Computed values

At the PBEsol level, Cd5HgZn2S8 (P3m1) shows a volume per atom of 23.4 Å3/atom.
According to GLLB-SC, MgHgZnCdTe$_{4}$ (Cm) has an electron effective mass m* of 0.09 m_0.
At the r²SCAN level, Ru$_{2}$W$_{3}$CN$_{4}$ (P3m1) shows a formation enthalpy of 0.06 eV per atom.
At the r²SCAN level, Nb$_{2}$MnRu (Fm$\bar{3}$m) shows a formation enthalpy of -0.10 eV per atom.
At the TPSSh level, MgBi$_{2}$HfO$_{6}$ (R3) shows a calculated minimum vertical band gap of 4.011 eV.
At the MACE-MPA-0 (machine-learned potential) level, Sn$_{2}$Se (P6$_{3}$/mmc) (remark: without LO-TO splitting) shows a highest-frequency Γ mode without LO–TO splitting of 128 cm-1.
At the r²SCAN level, Cs$_{2}$RbTlPd$_{2}$S$_{4}$ (Cm) (remark: without LO-TO splitting) shows a highest-frequency Γ mode without LO–TO splitting of 314 cm-1.
According to MACE-MPA-0 (machine-learned potential), LuTiAl$_{6}$ (P4/mmm) has a G$_{Hill}$ of 62.31 GPa, an isotropic Young's modulus in the Voigt–Reuss–Hill (VRH) scheme of 153.7 GPa, an elastic constant C$_{11}$ of 156.8 GPa, an elastic constant C$_{12}$ of 62.92 GPa, an elastic constant C$_{13}$ of 66.08 GPa and an elastic constant C$_{33}$ of 159.8 GPa.
At the r²SCAN level, LiCa2AsO (P4/mmm) shows an electron effective mass m* of 0.24 m_0.
At the MS-PBEl level, monoclinic Hg3Cd2SSeTe3 (Cm) (remark: doubtful: it includes the strain energy of another functional's geometry) shows an energy of mixing ΔE$_{mix}$ (reference states: Cd$_{5}$SSeTe$_{3}$ and Hg$_{5}$SSeTe$_{3}$, both in space group Cm) of -4.358 meV per atom.
According to HSE06, MgTlBiCl6 (P312) has a calculated minimum vertical band gap of 4.584 eV.
At the SCAN level, FeCoNi$_{2}$ (P4/mmm) (-2% biaxial strain in the (001) plane) shows an electronic density of states near the Fermi level (within about 0.2 eV) of 0.486 states/eV per atom, an average v$_{F}$ of 4.646 10⁵ m/s, a spin polarisation in the vicinity of the Fermi level of -42.36 % and a largest atomic spin magnetic moment of 2.968 μ_B.
According to r²SCAN, NbNi2Ga (P4/mmm) has an in-plane ρ$_{0}$ × λ (⊥ c) of 6.482 10⁻¹⁶ Ω m² and a c-axis resistivity–mean free path product of 11.21 10⁻¹⁶ Ω m².
According to r²SCAN+SOC, Hf$_{2}$W$_{2}$N$_{3}$ (Imm2) has a calculated bandgap of 0.00 eV.
At the GW (G₀W₀@HSE06) level, AgCd2GaSe4 (I-42m) shows a calculated minimum vertical band gap of 1.682 eV. In the lab, AgCd2GaSe4 (Pmn21) shows a band gap of 1.7 eV (293 K, optical absorption edge).
According to MS1, Ba2CuZn (R3m) has an electronic density of states near the Fermi level (within about 0.2 eV) of 0.840 states/eV per atom and an average v$_{F}$ of 3.830 10⁵ m/s.
According to HSE06, Ag2AsPN4 (I-4) has a bulk modulus of 169 GPa.
According to DD-r²SCANH, Fr2AsIBr4 (I4mm) has a calculated minimum vertical band gap of 4.508 eV.
At the r²SCAN level, CaAg$_{2}$In (I4/mmm) shows a volume per atom of 21.5 Å3/atom.
According to AM05, Mn2Co3Tl (Cmmm) has a calculated bandgap of 0.00 eV.
According to HSE06, ZrTiCoPd (P4mm) has an electronic density of states near the Fermi level (within about 0.4 eV) of 0.585 states/eV per atom.
According to PBEsol, C54 RuAl$_{2}$ (-1% biaxial strain in the (100) plane) has a lowest optical phonon frequency at Γ (imaginary shown as negative) of 130.8 cm-1.
At the HSE06+BSE level, Na2TaNbO6 (Imm2) shows an E$_{b}$^exc of the direct-exciton ground state of 0.420 eV and a 589 nm refractive index with excitonic contributions included of 2.280.
At the r²SCAN level, YTi$_{2}$Ga$_{4}$ (I4/mmm) (remark: doubtful: the average over energy may be far from the value at the Fermi level itself, and can even change the other way) shows an electronic density of states near the Fermi level (within about 0.2 eV) of 0.706 states/eV per atom.